HSE06@PBE run on PbHg3Zn2S6 (P3m1) (remark: doubtful: the step to a band edge, which was taken from another method's bands, may not hold here) finished: theoretical min. direct gap = 1.048 eV
PBEsol run on NaAs (P4/mmm) finished: incompressibility = 47 GPa
LDA run on NaBa3BiO6 (R-3c) finished: lattice parameter a = 10.29 Å, c = 12.01 Å, ρ = 6.690 g/cm3, mean nearest-neighbor separation = 2.284 Å, shortest bond length from Na to its first coordination sphere = 2.457 Å, largest Na–ligand distance in the first coordination shell = 2.457 Å
LDA run on La2Ag4AlGa (R-3m), at the lattice parameters of La2Ag4PbGa finished: density of states N(E) averaged over approximately EF ± 0.2 eV = 0.436 states/eV per atom
PBEsol run on orthorhombic CaTiO3, [001] axis strained uniaxially by -1% finished: theoretical min. direct gap = 2.471 eV [experiment: unstrained CaTiO3 (orthorhombic perovskite, Pnma): smallest direct gap = 3.5 eV (Gamma-Gamma, approximate)]
PBE run on Li8Ca3Co4 (Fm-3m) finished: largest local magnetic moment (spin contribution) = 1.500 Bohr magnetons
LDA run on TiSiC2 (P3m1) finished: theoretical Eg = 1.1 eV
PBEsol run on Co3NiGe4 (R3), (0001) biaxial strain, ε = +1.6% finished: energy relative to the unstrained structure = 5.868 meV atom⁻¹, average in-plane stress (σxx + σyy)/2 (tensile > 0) = 4.734 GPa
PBE run on Mg4Cu4S5Se3 (R3m) (remark: doubtful: it includes the strain energy of another functional's geometry) finished: ΔHf = -0.6 eV per atom
HSE06 run on Ga3Al2As4Sb (R3m), (0001) biaxial strain, ε = +1.6% finished: theoretical Eg = 0.6 eV
MACE-MPA-0 (machine-learned potential) run on Sr2RuSnO6 (P4/mmm) finished: C44 = 69.06 GPa
WC run on SnSi2CGe2 (P3m1) finished: ΔHf = 0.4 eV per atom
PBEsol run on Zn2In2O5 (P6_3/mmc) (remark: doubtful: it includes the strain energy of another functional's geometry) finished: ΔHf = -1.5 eV per atom
mBJ run on BaSrTi2O6 (I4mm), shear strain of +4.5% between the [001] and [100] directions (remark: doubtful) finished: hole effective mass mh* harmonically averaged over directions = 1.500 m₀
PBE run on cubic BaF2 (Fm-3m), -3% biaxial strain in the (110) plane, other dimensions held (remark: without LO-TO splitting) finished: maximum zone-center phonon frequency (no LO-TO splitting) = 265 cm^-1 [experiment: unstrained BaF2 (fluorite, Fm-3m): highest zone-centre phonon = 240.9 cm⁻¹ (single crystal, 300 K, Raman spectroscopy)]
SevenNet-0 (machine-learned potential) run on Sr4As2O (I4/mmm) finished: incompressibility = 42 GPa
LDA run on PbBi2SnO6 (R3) finished: θD from elastic constants = 180.0 K
LAK run on CdHgZn2S4 (Cm), at 3 GPa finished: theoretical Eg = 1.7 eV
MACE-MPA-0 (machine-learned potential) run on Ge3C (P-4m2), -1.2% biaxial strain in the (110) plane finished: mean atomic volume = 17 Å³ per atom
PBEsol run on SbAs (P2_1/m) finished: energy per atom referenced to the R3m atomic arrangement = 76.12 meV atom⁻¹
PBEsol run on WMoS4, sheet finished: conduction band minimum below the vacuum level = 4.2 eV
r²SCAN+rVV10 run on As (Imma), at 2 GPa (remark: doubtful: it includes the strain energy of another functional's geometry) finished: H − H(Cmce) = -23.55 meV atom⁻¹
LDA run on LiCaAlP2 (Pmmm) finished: lowest optical phonon frequency at Γ (imaginary shown as negative) = 60.62 cm^-1
r2SCAN run on Ge2SbScSe5, 2D sheet, biaxial in-plane strain ε = -2% (remark: doubtful) finished: ionization potential = 4.5 eV
SevenNet-l3i5 (machine-learned potential) run on SiPb (Pm-3m) finished: relative total energy (I-4m2 phase taken as zero) = -6.24 meV atom⁻¹
LAK run on RhCo (R-3m), +3.6% biaxial strain parallel to (11-20), zero out-of-plane strain finished: theoretical Eg = 0.0 eV
PBEsol run on Hf4ZrTa5Si6 (P3) finished: lattice parameter a = 7.674 Å, c = 5.320 Å, ρ = 11.49 g/cm3, mean nearest-neighbor separation = 2.644 Å
r2SCAN run on SiO2 (P6_522) finished: lowest optical phonon frequency at Γ (imaginary shown as negative) = -56.78 cm^-1, direction-averaged optical dielectric constant = 1.935, static refractive index n(0) averaged over directions = 1.391, optical anisotropy Δn (ne − no) = 0.005 [experiment: SiO2 (amorphous): electronic permittivity = 2.1; SiO2 (phase not stated): size of the birefringence = 0.009; SiO2 (quartz, P3121): refractive index = 1.542 (single crystal, at 589.3 nm, birefringent)]
rigid-ion Morse (force field) run on Ba2ZrSnO6 (Fm-3m) finished: mean atomic volume = 14 Å³ per atom
PBEsol run on Al4SiO8 (C2/m), at 1.5 GPa finished: hole effective mass mh* harmonically averaged over directions = 5.476 m₀
HSE06 run on brookite TiO2 (Pbca), (001) biaxial strain, ε = +2.4% finished: theoretical Eg = 3.7 eV [experiment: unstrained TiO2 (brookite, Pbca): band gap = 3.2 eV (approximate)]
PBE+U run on NiGaBO4 (Pnma) finished: ΔHf = -2.2 eV per atom